γ′-Pt₃Al, (311) facet, 7.0 Å thick by r2SCAN+rVV10 -> density of states within about 0.2 eV of the Fermi energy 0.635 states/eV per atom
La₆In₂Sb, (10-10) film, around 8 Å in thickness, indices relative to the ordered structure's axes, outermost In exchanged for Zn by GGA-PBEsol -> density of states within about 0.2 eV of the Fermi energy 1.671 states/eV per atom
AgInSTe [Cc], (010) facet, 4.3 Å thick by HSE -> calculated band-gap energy 2.67 eV
ordered Ge₀.₃₇₅Si₀.₆₂₅ [P-4m2], neutral hydrogen at an interstitial site (Hᵢ), 32-atom host supercell, Ge-rich regime by mBEEF (remark: doubtful: it includes the strain energy of another functional's geometry) -> E_form 1.90 eV
La2Rh4GaSn3 [C222], As substituting for Sn (4-fold site), 1 in 9 by HSE (remark: doubtful: it includes the strain energy of another functional's geometry) -> ΔE_sub -1.03 eV
Y₅Sc₄In₄ [P-1], titanium at the scandium position (Ti_Sc), 1/8 substitution by HSE -> density of states within about 0.4 eV of the Fermi energy 0.661 states/eV per atom
Zn₃Ta₂O₈ [C2/c], zirconium at the tantalum position (Zr_Ta), 1/4 substitution by HSE -> calculated widest band gap in the vicinity of the Fermi level 4.902 eV, calculated energy gap between occupied and unoccupied states 0.262 eV, total magnetic moment per cell 1 μ_B, largest local magnetic moment (spin contribution) 0.486 μ_B [measured: undoped Zn3Ta2O8 (C2/c): band gap = 4.5 eV (powder, UV-Vis diffuse reflectance)]
HfZr₂STe₅ [Cm] by HSE06+D3(BJ) -> calculated band-gap energy 0.00 eV
InAl₂Ga₃Te₃Se₃ [Cm] by MS1 -> calculated band-gap energy 1.39 eV
TaWCr₂ [Fm-3m] by r²SCAN -> density of states within about 0.4 eV of the Fermi energy 0.598 states/eV per atom
Mg₂Sn₅ [P4/mbm] by PET-MAD-S 1.6 (machine-learned potential) -> lowest zone-center optical phonon frequency (negative if imaginary) 33.09 1/cm
Cs2NaFeH6 [P-3m1], (11-20) surface, 12.3 Å film by HSEsol -> total magnetic moment per atom 0.10 Bohr magnetons per atom
Cs₄La₄Bi₄SeS [Cmmm] by GGA-PBEsol (remark: doubtful: it relaxed to a cell whose proportions differ from the given one's by over 8%) -> density of states within about 0.4 eV of the Fermi energy 0.433 states/eV per atom, ΔH_mix relative to Cs₂La₂Bi₂S (I4/mmm) and Cs₂La₂Bi₂Se (I4/mmm) -0.511 meV atom⁻¹
AlNbO₄ [C2/c] by SevenNet-0 (machine-learned potential) -> Hill shear modulus 92.98 GPa, VRH Young's modulus 243.8 GPa, Poisson's ratio (Voigt–Reuss–Hill average) 0.311, v_L (polycrystal) 8.075 km/s, S-wave velocity of the polycrystalline material 4.227 km/s, Debye temperature Θ_D from the average sound velocity 658.3 K
Ag₂Al [P2₁/m], (010) facet, 8.9 Å thick by LDA -> density of states within about 0.2 eV of the Fermi energy 0.305 states/eV per atom
FeAs₄ [C2/m], (001) facet, 9.3 Å thick by r²SCAN -> WF 4.99 eV
Ag₂Cu₄Al [R3m], (11-20) facet, 6.8 Å thick by r2SCAN+D3(BJ)-ATM (remark: doubtful: it includes the strain energy of another functional's geometry) -> E_surf 1.39 J/m2
Ta₂NbMoSe₈ [P-6m2], vanadium at the niobium position, 1/4 substitution by BEEF-vdW -> density of states within about 0.4 eV of the Fermi energy 0.554 states/eV per atom, total magnetic moment per cell 0.034 μ_B, largest local magnetic moment (spin contribution) 0.002 μ_B
bcc W, substitutional lead atom (Pb_W), 1/54 substitution by GGA-PBEsol (remark: doubtful) -> ΔE_sub 2.92 eV
ScRuNiSi2 [I-4m2], (100) surface, 5.8 Å film by HSE -> WF 4.55 eV
ordered LiCl₀.₅Br₀.₅ [P-4m2] by r²SCAN -> lattice constant a 3.996 Å, cell parameter along the c axis 5.616 Å
hexagonal MgB₂, molybdenum at the magnesium position (Mo_Mg), 1/8 substitution by r2SCAN+rVV10 (remark: doubtful: it includes the strain energy of another functional's geometry) -> ΔE_sub -0.60 eV
TaIrZn2 [I-4m2], neutral Ta-on-Ir antisite, 32-atom cell by TM -> calculated energy gap between occupied and unoccupied states 0.000 eV
hexagonal MnCoGe, gallium at the germanium position (Ga_Ge), 1/12 substitution by r²SCAN -> density of states within about 0.4 eV of the Fermi energy 0.478 states/eV per atom, spin polarization ratio near the Fermi energy -6.80 %, total magnetic moment per cell 51.58 μ_B, largest local magnetic moment (spin contribution) 3.646 μ_B
CaInO₂Cl [C2/m] by HSE -> calculated lowest direct band-gap energy E_dir 4.601 eV
In₂GaP₂Sb [I-4m2] by r²SCAN -> volume 26.6 A^3/atom
ScRh₂NiB [P4/mmm], neutral boron vacancy defect (Vac_B), cell size N_atoms = 30 by HSE -> density of states within about 0.4 eV of the Fermi energy 0.486 states/eV per atom
In₈P₅As₂Sb [Amm2], neutral antimony-on-indium antisite (Sb_In) (site 2 of 4), 32-atom supercell, elemental reference states by r2SCAN+rVV10 (remark: doubtful) -> E_form 1.98 eV
stannite Cu2CdGeSe4 [I-42m], Zn substituting for Cu, 1 in 8 by HSE -> calculated energy gap between occupied and unoccupied states 0.000 eV
chalcopyrite AgInS₂ [I-42d], niobium at the silver position (Nb_Ag), 1/8 substitution by GGA-PBEsol (remark: doubtful: the moment doesn't fit the electron count, so bands are partly filled on this k-mesh) -> total magnetic moment per cell 0.815 μ_B, largest local magnetic moment (spin contribution) 0.456 μ_B
PtAu₄Ag [Cmc2₁], (010) facet, 22.1 Å thick by r²SCAN -> density of states within about 0.2 eV of the Fermi energy 0.336 states/eV per atom
Cs₂SeF₄Cl₂ [I4/m], bromine at the chlorine position (Br_Cl), 1/8 substitution by GGA-PBEsol -> calculated widest band gap in the vicinity of the Fermi level 2.901 eV, calculated energy gap between occupied and unoccupied states 2.901 eV